Calculated properties

At the r²SCAN level, orthorhombic Ta2C (Pnnm, no. 58) shows a volume per atom of 13.8 Å^3/atom. As measured, Ta2C (P-3m1) has a volume of 13.77 Å³/atom (293 K, diffraction).
At the r2SCAN with HSE06 band edges level, N vacancy in Li5La5Si4N12 (P-4b2) (site 8i at 0.03 0.33 0.81, in the growth that favours it most) shows a formation energy (charge +3, Fermi level at VBM) of -3.58 eV, a formation energy (charge +2, Fermi level at VBM) of -2.61 eV, a formation energy (charge +1, Fermi level at VBM) of -1.27 eV, a formation energy (charge 0, Fermi level at VBM) of 1.75 eV and a formation energy (charge -1, Fermi level at VBM) of 5.29 eV.
At the r²SCAN level, a defect pair of a substitutional tantalum impurity at the hafnium site and a substitutional yttrium impurity at the hafnium site in monoclinic HfZrO4 (Pc, no. 7) (an ordered alloy) (remark: some electrons of Ta_Hf–Y_Hf(-4) may be the host's own) shows a charge-state transition level (4−/1−) referenced to the VBM of 4.42 eV.
At the HSE06 level, monoclinic ZrTe2Br2 (C2/m, no. 12) shows a calculated band gap of the monolayer of 1.84 eV.
At the r²SCAN level, tetragonal Sr3GeO5 (P4/ncc, no. 130) shows an E_form of -2.79 eV/atom.
At the r²SCAN level, tetragonal TaV2O6 (P4_2/mnm, no. 136) shows an E_form of -2.83 eV/atom.
At the r²SCAN level, the orthorhombic Y2RuIrGa (011) surface (Imm2, no. 44) (a half layer of Ga termination above Ir and, on the other side, a half layer of Ga termination above Ru) shows a mean surface energy γ of 1.51 J m⁻² and an average tensile surface stress (τ_11 + τ_22)/2 of 0.7 N/m.
According to PBE0, a defect pair of an oxygen vacancy defect and a silicon vacancy defect in alpha-quartz SiO2 (P3_221, no. 154) (remark: v_O–v_Si(-2) may not be converged; the host may rearrange around v_Si(-2)) has a binding energy E_b (> 0 is attractive) for Vac_{O}^{0} + Vac_{Si}^{2-} ⇌ (Vac_{O}–Vac_{Si})^{2-} of 5.70 eV.
At the r2SCAN with HSE06 band edges level, a substitutional zirconium impurity at the samarium site in double perovskite Sr2SmSbO6 shows a number of unpaired non-4f electrons (q = +1) of 0.00, a number of unpaired non-4f electrons (q = 0) of 1 and a number of unpaired non-4f electrons (q = -1) of 0.00.
According to DD-RSH-CAM, a substitutional lithium impurity at the zinc site in ordered inverse spinel Zn2SnO4 (P4_122, no. 91) (site 4a at 0 0.22 0) has a free-to-bound emission linewidth at room temperature (electron capture in charge state 0) of 0.74 eV.
According to r2SCAN+rVV10, Ni(SCN)2 (C2/m) has a net moment μ_net of the free-standing layer of 2 μB per formula unit, a geometric thickness of one layer (without vdW radii) of 3.10 Å, a stacking period per layer in the parent crystal of 5.83 Å and a shortest interlayer contact of 3.55 Å.
At the HSE06 level, Sb on Sn's site in Er3CuSnS7 (P63) (remark: 4f levels left out) shows a charge-state transition level (0/1+) referenced to the VBM of 1.32 eV, a charge-state transition level (0/1+) under the CBM of 1.17 eV, a charge-state transition level (1−/0) referenced to the VBM of 1.36 eV and a charge-state transition level (1−/0) under the CBM of 1.12 eV.
According to r2SCAN+rVV10, the monoclinic Sb2Se3 (201) surface (C2/m, no. 12) (Se termination above Se, Sb, Sb and Se) has an outward relaxation of surface Se atoms relative to the slab center of 0.08 Å.
According to HSE06, a defect pair of a substitutional nitrogen impurity at the oxygen site and hydrogen at an interstitial site in argutite (GeO2) has a binding energy E_b (> 0 is attractive) for Fermi level in the middle of the gap of 1.57 eV, a binding energy E_b (> 0 is attractive) for Fermi level at the conduction band minimum of 1.93 eV and a binding energy E_b (> 0 is attractive) for neutral defects of 3.44 eV.
At the r2SCAN+rVV10 level, the hexagonal LaPdSb (10-12) surface (P6_3/mmc, no. 194) (PdSb termination above 2 La) shows a work function Φ of 3.29 eV.
At the r2SCAN with HSE06 band edges level, a substitutional erbium impurity at the mercury site in rhombohedral HgCdO2 (R-3m, no. 166) shows a zero-phonon line for hole capture in charge state 0 of 1.09 eV, a reorganization energy for hole capture by the q = 0 defect of 0.12 eV, an average phonon energy for hole capture in charge state 0 of 47 meV, a classical activation barrier to radiationless hole capture at a centre of charge 0 of 1.97 eV, a PL peak position for radiative hole capture by the 0 charge state of 0.97 eV and a photoluminescence linewidth at room temperature for recombination of a valence-band hole with the defect in charge state 0 of 0.21 eV.
According to r²SCAN, the double perovskite Ca2AlTaO6 (10-1) surface (2 O termination above O) has a position of filled surface states above the valence band edge of 0.91 eV and a mean tensile surface stress (τ_11 + τ_22)/2 of 2.3 N/m.
According to r2SCAN+rVV10, the tetragonal K4Ru2OCl10 (103) surface (I4/mmm, no. 139) (a half layer of KO termination above 2 Cl) has a γ_surf of 0.47 J m⁻².
According to HSE06, the orthorhombic PtGeSe (010) surface (Pca2_1, no. 29) (Se termination above Pt, from the bulk band edges) has a conduction band minimum below the vacuum level of 5.05 eV.
At the r²SCAN level, the (0001) surface of Ti2CS (P63/mmc) (ending in half a plane of S over Ti) shows a work function Φ of 5.20 eV.
According to HSE06, the monoclinic MnVF5 (11-2) surface (C2/c, no. 15) (2 F termination above F, from the bulk band edges) has an ionization energy of 7.37 eV.
At the r²SCAN level, the (001) surface of Fe7Co (C2/m) (ending in Fe over Fe, Fe, Fe and Co and, on the other side, ending in Fe over Fe, Fe and Co) shows a mean surface energy γ of 2.63 J m⁻² and an average tensile surface stress (τ_11 + τ_22)/2 of 3.1 N/m.
According to r2SCAN with HSE06 band edges, a substitutional aluminum impurity at the zirconium site in triclinic Hf3ZrO8 (P-1, no. 2) (in the growth that favours it most) has a formation energy (charge +1, Fermi level at VBM) of 2.04 eV, a formation energy (charge 0, Fermi level at VBM) of 2.62 eV and a formation energy (charge -1, Fermi level at VBM) of 3.81 eV.
At the HSE06 level, the monoclinic LaAs2 (102) surface (P2_1/c, no. 14) (LaAs2 termination above LaAs2, from the bulk band edges) shows an ionization energy of 3.62 eV.
At the r²SCAN level, the tetragonal Zn5TeSe4 (001) surface (I-4m2, no. 119) (a half layer of Zn termination above Se, Zn and Te, from the bulk band edges) shows a conduction band minimum below the vacuum level of 3.82 eV.
According to r2SCAN with HSE06 band edges, a substitutional chlorine impurity at the oxygen site in rhombohedral BaBiO3 (in the growth that favours it most) (remark: further charges may be stable) has a formation energy (charge +1, Fermi level at VBM) of 2.09 eV.
At the r2SCAN with HSE06 band edges level, a substitutional chlorine impurity at the sulfur site in orthorhombic Ca2SiS4 (Pnma, no. 62) (site 8d at 0.17 0.54 0.27) shows a number of unpaired electrons per defect of charge +1 of 0.00, a number of unpaired electrons per defect of charge 0 of 1 and a number of unpaired electrons per defect of charge -1 of 0.00.
According to r²SCAN, the hexagonal CaCu5 (10-11) surface (P6/mmm, no. 191) (CaCu2 termination above Cu) has a work function Φ of 3.15 eV.
At the r²SCAN level, the orthorhombic Y6PdZn5 (011) surface (Immm, no. 71) (Zn termination above Y and Zn) shows a work function Φ of 3.56 eV.
At the r2SCAN with HSE06 band edges level, a substitutional vanadium impurity at the platinum site in tetragonal PtS (P4_2/m, no. 84) (site 2c at 0 0.5 0, in the growth that favours it most) (remark: further charges may be stable) shows a defect formation energy at mid-gap of 0.95 eV.
According to HSE06, a substitutional magnesium impurity at the copper site in triclinic CuTiPSe5 (P-1, no. 2) (site 2i at 0.04 0.35 0.37) has a charge-state transition level (0/1+) referenced to the VBM of 0.36 eV and a charge-state transition level (0/1+) under the CBM of 0.57 eV.
At the r²SCAN level, a neutral In vacancy in Pd2In (Pnma) (In-rich) shows a formation energy of the unrelaxed defect of 2.83 eV and a change in total magnetic moment of 0.0 Bohr magnetons.